Calculated properties

Calculations on CrGeOS in Amm2, orthorhombic with r²SCAN+rVV10 yield a formation energy from the elements of -0.87 eV/atom.

Calculations on ScCu2Au in I4/mmm with r2SCAN meta-GGA yield a perceptual lightness L* of 75, an a* coordinate in CIELAB color space of -2, a CIELAB b* of 5 and a colour coordinate C* (CIELAB) of 5.

Calculations on RhZn2Al6 in P-62m with r2SCAN meta-GGA yield a Rh–Al nearest-neighbor distance of 2.54 angstrom and a Zn–Al nearest-neighbor distance of 2.57 angstrom.

Calculations on Rb2Nd2PaS6 in C2/m, monoclinic with r²SCAN+rVV10 yield a m*h,a of 16 m_e and a hole eff. mass (b direction) of 23 m_e.

Calculations on MoTe3 in P21/c, monoclinic with r²SCAN+rVV10 yield a formation energy from the elements of -0.17 eV/atom.

With r2SCAN meta-GGA, we obtain for Ca3Mg4Sn4 in Immm, orthorhombic a Drude plasma frequency of 1.56 eV, a root mean square (RMS) electron velocity on the Fermi surface of 4.30 ×10⁵ m/s, a ρλ of 92.3 ×10⁻¹⁶ Ω m², a plasma frequency along the direction where it is lowest of 0.87 eV, a ħω_p (max) of 1.83 eV and a ρ × λ (best axis) of 69.1 ×10⁻¹⁶ Ω m².

Calculations on Na4BaBi2 in R-3m, rhombohedral with r²SCAN+rVV10 yield a calculated lowest direct bandgap including spin-orbit interaction of 0.19 eV.

Calculations on Sn2PoS6 in P-31m, trigonal with r²SCAN+rVV10 yield an electron effective mass m* of 0.64 m_e.

With r²SCAN+rVV10, we obtain for CsCuZrBr6 in C2, monoclinic a hole eff. mass (b direction) of 3.8 m_e and a m*h,a of 11 m_e.

Calculations on SnI2 in C2/m, monoclinic with r²SCAN+rVV10 yield a hole eff. mass (b direction) of 0.51 m_e, a mh* (16° from a) of 0.80 m_e and a m* of holes at 16° from the normal to (001) of 0.96 m_e.

With r2SCAN meta-GGA, we obtain for Ca2IrCuGa in Imm2, orthorhombic a rigidity modulus of 33.9 GPa, a Young's modulus (Y) of 88.1 GPa, a Poisson's coefficient ν of 0.30, a theoretical density of 6.59 g/cm3, a bulk modulus B of 71.7 GPa and a universal anisotropy factor AU of 0.39.

With r2SCAN meta-GGA, we obtain for CaSc2MgZn4 in R-3m, rhombohedral a calculated E_gap of 0.00 eV.

Calculations on Sc4MgIr3 in R-3m, rhombohedral with r2SCAN meta-GGA yield a bulk modulus B0 of 137 GPa.

Calculations on PrNi4Cd in F-43m, cubic with r2SCAN meta-GGA yield a mean Bader atomic volume of praseodymium of 17.5 Å³, a mean Bader atomic volume of nickel of 13.6 Å³ and a mean Bader atomic volume of cadmium of 17.3 Å³.

Calculations on Hf3NbMn4 in Pmmm, orthorhombic with r2SCAN meta-GGA yield a formation energy from the elements of 0.01 eV/atom.

With r2SCAN meta-GGA, we obtain for Ag2SeO4 in Fddd, orthorhombic an atomic volume of 14.7 Å^3/atom. Experiment gives Ag2SeO4 (Fddd) a volume of 14.60 Å³/atom (diffraction).